Computed values

Pt3Se4Te2 (P-3m1) (P-3m1 order with 67% unlike pairs) was studied in SevenNet-0 (machine-learned potential) (remark: doubtful: it includes the strain energy of another functional's geometry), where its relative energy E_rel (reference: P3m1 ordering) equals -3.595 meV per atom. Hg2NBr (R3m) (at 2 GPa) was studied in PET-MAD-S 1.6 (machine-learned potential), where its average volume per atom equals 23.0 Å³ per atom. Within PBE+D3(BJ), HfSnS4 (C2/m) is found to have a density ρ of 5.284 g/cc, an average distance from each atom to its closest neighbor of 2.549 Å, a lattice parameter a of 13.12 Å, a b of 3.624 Å, a cell parameter along the c axis of 6.358 Å and a ∠(a, c) of the conventional cell of 117.8 °. Within DFT (LDA), Ag2BiAsSnS6 (P312) is found to have a formation enthalpy of -0.26 eV/atom. Within MEAM (force field), TiAl (P-6m2) (+1% (0001) biaxial strain) (remark: without LO-TO splitting) is found to have a highest phonon wavenumber at q = 0 (without LO–TO splitting) of 439 cm^-1. Within DFT (PBE), La4Y2O9 (C2/m) (-1.5% (001) biaxial strain) is found to have a calculated min. direct gap of 3.892 eV. HfMoN2 (P-6m2) was studied in DFT (r2SCAN), where its electronic DOS in a window of about ±0.2 eV centered on the Fermi energy equals 0.233 states/eV per atom and its mean Fermi speed equals 2.355 10⁵ m/s. Experimentally, Na2MgC2O6 (R-3) has a volume of 10.54 Å³/atom (diffraction). Na2MgC2O6 (R-3) was studied in DFT (r2SCAN), where its average volume per atom equals 10.4 Å³ per atom. KLaHf2O6 (Amm2) was studied in DFT (PBEsol), where its calculated VBM–CBM gap equals 3.47 eV. Within DFT (r2SCAN), In5AlN6 (P31m) is found to have a directional harmonic mean hole mass ⟨1/m_h*⟩⁻¹ of 0.245 m0. AlNi (R-3m) was studied in DFT (PBEsol) (remark: doubtful), where its mean Fermi speed equals 6.316 10⁵ m/s. cubic Na2S (-0.5% (001) biaxial strain) was studied in DFT (PBE), where its lowest zone-center optical phonon frequency (negative if imaginary) equals 182.5 cm^-1, its one-third of the trace of the high-frequency dielectric tensor equals 3.483, its n_avg (long-wavelength limit, mean over directions) equals 1.866 and its Δn (n_e − n_o) equals 0.000. When MnBi (P63/mmc) at ambient pressure is measured, the volume is 24.50 Å³/atom (diffraction). Within MACE-MPA-0 (machine-learned potential), MnBi (P63/mmc) (at 6 GPa) is found to have an average volume per atom of 20.9 Å³ per atom. Within DFT (PBE), Cu2SnP2Cl2 (Fmm2) (using the Cu2GeP2Cl2 cell parameters) is found to have an average distance from each atom to its closest neighbor of 2.315 Å and a mean bond length between the Sn site and its 4 nearest neighbours of 2.697 Å. PbSnPBi (R3m) (at 4 GPa) was studied in DFT (PBE), where its average volume per atom equals 30.4 Å³ per atom. MnFePt3Ni3 (P-4m2) was studied in SevenNet-l3i5 (machine-learned potential), where its formation enthalpy equals -0.16 eV/atom. Within DFT (PBEsol), LaFeAl2O6 (I-42m) (remark: not the ground state) is found to have an average volume per atom of 10.0 Å³ per atom. Within DFT (r2SCAN), bixbyite-type Al2O3 is found to have a directional harmonic mean hole mass ⟨1/m_h*⟩⁻¹ of 4.030 m0. Within LAK, MgZnO2 (P3m1) (P3m1-ordered, unlike-pair fraction 17%) (remark: doubtful: it includes the strain energy of another functional's geometry) is found to have a formation enthalpy of -2.37 eV/atom. MoAg (R-3m) was studied in DFT (LDA), where its average volume per atom equals 15.5 Å³ per atom. CsCl-type PdAl (-0.5% (110) biaxial strain) was studied in DFT (PBE), where its average volume per atom equals 14.5 Å³ per atom. FeCoPdNi (Pmmm) (on the lattice of FePtPdNi) was studied in MS2, where its electronic DOS in a window of about ±0.2 eV centered on the Fermi energy equals 0.476 states/eV per atom, its mean Fermi speed equals 4.795 10⁵ m/s, its spin polarization near E_F equals -27.49 % and its maximum atom-resolved spin moment equals 3.140 Bohr magnetons. Au2BiAlO4 (P-3m1) was studied in DFT (r2SCAN), where its effective mass of electrons equals 0.34 m0. Measurements on unstrained SnO2 (phase not stated) find a band gap of 3.6 eV (bulk, approximate). SnO2 (I41/amd) (using the TiO2 cell parameters) was studied in GW (G0W0@PBE), where its calculated VBM–CBM gap equals 5.88 eV.